DFT results

formula; space group; case; theory; remark; result; expt.
Sr2Zr3O8; C2/m; at 4 GPa; DFT-PBEsol; -; hole mass (harmonic mean over directions) 2.075 m_e; -
TiTa₄Mn₅; P4/mmm, tetragonal; -; DFT-r2SCAN; -; bulk modulus 239 GPa; -
strontium trisulfide (SrS₃); Aea2, orthorhombic; (001)-plane biaxial strain: -2.4%; SevenNet-l3i5 (machine-learned potential); doubtful: it relaxed to a cell whose proportions differ from the given one's by over 8%; "energy relative to the unstrained cell 3.524 meV/atom; mean in-plane stress, positive in tension -0.840 GPa"; -
trirutile magnesium tantalate; -; (001)-plane biaxial strain: -4.5%, cell clamped out of plane; DFT-HSE06; -; "mean distance to the nearest neighbour 1.932 Å; shortest distance from O to its first shell of neighbours 1.924 Å; longest distance from O to its first shell of neighbours 2.027 Å"; -
Na₂Al₂As₃; P2₁/c, monoclinic; (010)-plane biaxial strain: -1.2%; PBEsol+D3(BJ); -; calculated smallest direct gap 1.238 eV; -
C₅H₅ClIAs; P2₁/m, monoclinic; pressure: 3 GPa; r2SCAN+D3(BJ); doubtful; mean electron mass 1.34 electron masses; -
Co₂Ag₂Cu₃; R3m, rhombohedral; -; PET-OMat-S (machine-learned potential); -; energy of formation 0.2 eV per atom; -
CdClI; P2₁/m, monoclinic; ε_[001] = +3.6%, uniaxial; rev-vdW-DF2; -; calculated band gap 2.0 eV; -
Ba₅ZnCd₅; Amm2, orthorhombic; (001)-plane biaxial strain: +1%; SevenNet-0 (machine-learned potential); -; volume 37 Å³ per atom; -
V₃HfCN₃; P4/mmm, tetragonal; -; DFT-r2SCAN; -; volume 10 Å³ per atom; -
Mg₂LaTaO₆; R-3, rhombohedral; uniaxial [11-20] strain of +3%, laterally clamped; N12; doubtful; mean electron mass 2.93 electron masses; -
Ca₃In₂As₄; C2/m, monoclinic; -; DFT (LDA); doubtful: the gap is so narrow that the bands may be crossed or inverted; calculated band gap 0.1 eV; -
titanite-type CaGe2O5; C2/c; at 16 GPa; GLLB-SC; -; hole mass (harmonic mean over directions) 2.892 m_e; -
ordered MnRu₂Si₀.₅Ge₀.₅; P4/mmm, tetragonal; at the lattice parameters of Mn₂Co₄SiGe; DFT-PBEsol; -; "elastic constant C13 401.0 GPa; elastic constant C33 667.5 GPa; elastic constant C44 262.1 GPa; largest spin moment on one atom 2.719 μB; Poisson's ratio (Hill average) 0.320; longitudinal speed of sound in a polycrystal 8.082 km/s"; -
PtCu2Al4; C2/m; on the lattice of CoCu2Al4; DFT (LDA); -; density of states within about 0.2 eV of the Fermi level 0.363 states/eV per atom; -
Sc₂V₃Rh; R-3m, rhombohedral; -; r2SCAN+D3(BJ)-ATM; -; density of states within about 0.2 eV of the Fermi level 1.437 states/eV per atom; -
Ga3AlN3Sb; Pm; -; PET-MAD-S 1.6 (machine-learned potential); -; bulk modulus 67 GPa; -
Pt₇Ni; I4/mmm, tetragonal; -; SevenNet-l3i5 (machine-learned potential); not the ground state; volume 15 Å³ per atom; -
Rh₃CoCu₆Al₂; Cm, monoclinic; -; DFT-PBEsol; -; calculated band gap 0.0 eV; -
USbAsO6; -; sheet, +1% biaxial strain in its plane; MGGAC; -; calculated band gap 2.2 eV; -
ordered Hf₂In₀.₅Ga₀.₅C; R-3m, rhombohedral; -; vdW-DF3-opt2; -; calculated band gap 0.0 eV; -
CrAu₃; Pm-3m, cubic; (001)-plane biaxial strain: +2%, cell clamped out of plane; DFT-HSE06; -; calculated band gap 0.0 eV; -
La2MnPt3As4; P-4m2; spins ferromagnetic; DFT-r2SCAN; -; net moment 0.4 μB per atom; -
AuPbSeF; P4/nmm; on the lattice of AgPbSeF; DFT-PBEsol; doubtful; mean electron mass 0.32 electron masses; -
C10H8I2N2Ni; C2/c; -; HISS+SOC; -; "calculated smallest direct gap 2.497 eV; hole mass (harmonic mean over directions) 2.241 m_e"; -
KBa2PtO6; P4/mmm; -; DFT-PBEsol; -; volume 15 Å³ per atom; -
KH₃Cu₂S₂O₁₀; C2/m, monoclinic; -; SevenNet-0 (machine-learned potential); -; bulk modulus 40 GPa; -
MgCdZn5O7; R3m; at 10 GPa; DFT-r2SCAN; -; "lattice constant a 3.187 Å; lattice constant c 55.77 Å; density 5.846 g/cm³; mean distance to the nearest neighbour 1.940 Å; shortest distance from Cd to its first shell of neighbours 2.124 Å; longest distance from Cd to its first shell of neighbours 2.156 Å"; -
NaBi₂; Fd-3m, cubic; -; DFT-PBEsol; doubtful; energy of formation -0.2 eV per atom; -
Be2SSe; I-42d; -3% biaxial strain in the (100) plane; DFT-r2SCAN; -; "hole mass (harmonic mean over directions) 0.474 m_e; energy relative to the unstrained cell 15.55 meV/atom; mean in-plane stress, positive in tension -5.412 GPa"; -
I; I4/mmm; at 4 GPa; r2SCAN+D3(BJ); -; change in volume -14.18 %; -
Cr2B; I4/mcm; -; DFT-r2SCAN; -; volume 9 Å³ per atom; volume 9.67 Å³/atom (diffraction)